DFT-PBEsol run on orthorhombic BaEr₂O₅Zn in Pnma, No. 62 (remark: of the electrons alone, at long wavelengths) finished: index of refraction (n) = 2.15, birefringence Δn = 0.0223
revPBE+D3 run on trirutile-type nickel tantalate (remark: D3 may have made this false; of the electrons alone, at long wavelengths) finished: index of refraction (n) = 2.55, birefringence Δn = 0.0674
DFT-PBEsol run on kyawthuite (bismuth antimonate) (remark: of the electrons alone, at long wavelengths) finished: index of refraction (n) = 2.37, birefringence Δn = 0.122
DFT-PBE run on monoclinic samarium niobate (SmNbO₄) in C2/c, No. 15 (remark: of the electrons alone, at long wavelengths) finished: index of refraction (n) = 2.17, birefringence Δn = 0.105
DFT (r2SCAN) run on anglesite (PbSO4) in Pnma, on the r2SCAN+rVV10 structure (remark: of the electrons alone, at long wavelengths) finished: index of refraction (n) = 1.89, birefringence Δn = 0.0176; vs experiment: refractive index 1.8823 (anglesite, at 589 nm, anisotropic crystal), size of the birefringence 0.017 (anglesite, single crystal, at 589 nm)
hybrid DFT (HSE06) run on γ-copper(I) bromide (remark: of the electrons alone, at long wavelengths) finished: index of refraction (n) = 2.04, birefringence Δn = 0.000; vs experiment: refractive index 2.12 (printed as n_e)
hybrid DFT (HSE06) run on B2 cesium chloride, geometry: r2SCAN-rVV10 (remark: on the structure from r²SCAN+rVV10, of the electrons alone, at long wavelengths) finished: index of refraction (n) = 1.66, birefringence Δn = 0.000; vs experiment: refractive index 1.6523 (CsCl type, at 486 nm)
RPBE run on francisite (BiClCu₃O₈Se₂) (remark: of the electrons alone, at long wavelengths) finished: index of refraction (n) = 2.45, birefringence Δn = 0.655
PBE+D3 run on ZnTa2O6 in P42/mnm (remark: of the electrons alone, at long wavelengths) finished: index of refraction (n) = 2.36, birefringence Δn = 0.0792
DFT-PBE run on Ba2TbNbO6 in I4/m (remark: of the electrons alone, at long wavelengths) finished: index of refraction (n) = 2.20, birefringence Δn = 0.0192
DFT (r2SCAN) run on BiTaO4 in Pnna, on the r2SCAN+rVV10 structure (remark: of the electrons alone, at long wavelengths) finished: index of refraction (n) = 2.33, birefringence Δn = 0.0727
DFT-PBEsol run on aeschynite-type calcium metatantalate, geometry optimized with r2SCAN (remark: on the structure from r²SCAN, of the electrons alone, at long wavelengths) finished: index of refraction (n) = 2.23, birefringence Δn = 0.210
PBE+D3 run on zinc oxide (ZnO) (remark: of the electrons alone, at long wavelengths) finished: index of refraction (n) = 2.27, birefringence Δn = 0.0133; vs experiment: refractive index 2.013 (zincite, at 589 nm), size of the birefringence 0.016 (zincite, at 589 nm, natural crystal, 99.63% ZnO)
DFT (r2SCAN) run on phenakite (beryllium silicate), at the r2SCAN+D4 geometry (remark: of the electrons alone, at long wavelengths) finished: index of refraction (n) = 1.66, birefringence Δn = 0.0144; vs experiment: refractive index 1.66 (rhombohedral, anisotropic), size of the birefringence 0.016 (phenakite, single crystal, at 589 nm)
r2SCAN0 run on double perovskite AlCa₂O₆Ta (remark: of the electrons alone, at long wavelengths) finished: index of refraction (n) = 1.91, birefringence Δn = 0.0105
HSE06+D3 run on rutile magnesium fluoride (remark: of the electrons alone, at long wavelengths) finished: index of refraction (n) = 1.39, birefringence Δn = 0.0121; vs experiment: refractive index 1.38 (tetragonal, anisotropic), size of the birefringence 0.012 (single crystal, at 589.3 nm)
DFT-PBE run on bromargyrite (silver bromide) (remark: of the electrons alone, at long wavelengths) finished: index of refraction (n) = 2.43, birefringence Δn = 0.000; vs experiment: refractive index 2.253 (bromargyrite (halite type), at 589 nm)
PBE0 run on fluorite calcium fluoride (remark: of the electrons alone, at long wavelengths) finished: index of refraction (n) = 1.45, birefringence Δn = 0.000; vs experiment: refractive index 1.434 (fluorite, visible light); CaF2 (Fm-3m): size of the birefringence 0.0025 (evaporated film, from columnar microstructure, optic axis normal to film)
revPBE+D3 run on YInO3 in P63cm (remark: of the electrons alone, at long wavelengths) finished: index of refraction (n) = 2.10, birefringence Δn = 0.0437
DFT-PBEsol run on orthorhombic lead hafnate in Pbam, No. 55 (remark: of the electrons alone, at long wavelengths) finished: index of refraction (n) = 2.48, birefringence Δn = 0.0496
r2SCAN with independent particles and HSE06's gap, at long wavelengths run on magnesium aluminate spinel, geometry optimized with r2SCAN finished: index of refraction (n) = 1.67, birefringence Δn = 0.000; vs experiment: refractive index 1.718 (spinel, at 589 nm)
hybrid DFT (HSE06) run on MgNb2O6 in Pbcn (remark: of the electrons alone, at long wavelengths) finished: index of refraction (n) = 2.06, birefringence Δn = 0.168
DFT-PBEsol run on orthorhombic barium titanium germanate (Ba₂TiGe₂O₈) in Cmm2, No. 35 (remark: of the electrons alone, at long wavelengths) finished: index of refraction (n) = 1.88, birefringence Δn = 0.0385
hybrid DFT (HSE06) run on SrGa2S4 in Fddd (remark: of the electrons alone, at long wavelengths) finished: index of refraction (n) = 2.16, birefringence Δn = 0.207
B3LYP run on B1 potassium fluoride (remark: of the electrons alone, at long wavelengths) finished: index of refraction (n) = 1.37, birefringence Δn = 0.000; vs experiment: refractive index 1.362 (at 589 nm)
HSEsol run on tetragonal spinel lithium zinc niobate (remark: of the electrons alone, at long wavelengths) finished: index of refraction (n) = 1.99, birefringence Δn = 0.0301
DFT-PBEsol run on orthorhombic dysprosium orthoferrite (DyFeO₃) in Pnma, No. 62 (remark: of the electrons alone, at long wavelengths) finished: index of refraction (n) = 3.91, birefringence Δn = 0.406; vs experiment: size of the birefringence 0.034 (orthorhombic perovskite, at 633 nm)
DFT-PBEsol run on monoclinic bismuth iron molybdate (Bi₃FeMo₂O₁₂) in C2/c, No. 15 (remark: of the electrons alone, at long wavelengths) finished: index of refraction (n) = 2.56, birefringence Δn = 0.182
RPBE run on CsCl-type thallium(I) bromide in Pm3̄m, No. 221 (remark: of the electrons alone, at long wavelengths) finished: index of refraction (n) = 2.22, birefringence Δn = 0.000; vs experiment: refractive index 2.35 (at 750 nm)
PBE0 run on Na2MoO4 in Fd-3m (remark: of the electrons alone, at long wavelengths) finished: index of refraction (n) = 1.64, birefringence Δn = 0.000; vs experiment: refractive index 1.714
HSE06+D3 run on tetragonal strontium copper oxychloride (Sr₂CuO₂Cl₂) in I4/mmm, No. 139 (remark: of the electrons alone, at long wavelengths) finished: index of refraction (n) = 1.96, birefringence Δn = 0.129
r2SCAN+rVV10 run on B1 calcium selenide (remark: of the electrons alone, at long wavelengths) finished: index of refraction (n) = 2.26, birefringence Δn = 0.000; vs experiment: refractive index 2.274 (B1, at 589 nm)